Calculated properties

Calculations on chalcopyrite magnesium silicon arsenide with DFT (PBEsol) yield a volume per atom of 23 Å³/atom.
Calculations on GeSiCSn (R3m) with PET-OMAD-S (machine-learned potential) yield a volume per atom of 18 Å³/atom.
With PET-OMat-S (machine-learned potential), we obtain for zinc-blende Sn0.5Ge0.5 a volume per atom of 30 Å³/atom.
Calculations on tetragonal ordered Ga0.8Al0.2P0.4As0.6 (I-4m2, #119) with DFT (PBEsol) yield a volume per atom of 22 Å³/atom.
With PET-OMat-S (machine-learned potential), we obtain for tetragonal K5Sr2Bi3 (I4/mmm, #139) a volume per atom of 45 Å³/atom.
With DFT (PBEsol), we obtain for SnPbGe2Si20 (P1) a volume per atom of 21 Å³/atom.
Calculations on monoclinic Cr3Fe4 (C2/m, #12) with DFT (PBEsol) yield a volume per atom of 11 Å³/atom.
With rVV10, we obtain for 1T-HfS2 (P-3m1) a volume per atom of 23 Å³/atom.
Calculations on xenotime yttrium orthophosphate with DFT (PBE) yield a volume per atom of 12 Å³/atom. As measured, it has a volume of 11.87 Å³/atom (diffraction).
With GFN1-xTB (tight binding), we obtain for Sn3Si (Cm) a volume per atom of 31 Å³/atom.
With DFT (PBE), we obtain for TaZr3Si4 (Pm) a volume per atom of 17 Å³/atom.
With PET-OMat-S (machine-learned potential), we obtain for diamond cubic tin a volume per atom of 37 Å³/atom. Measurements on it find a volume of 34.19 Å³/atom (diffraction).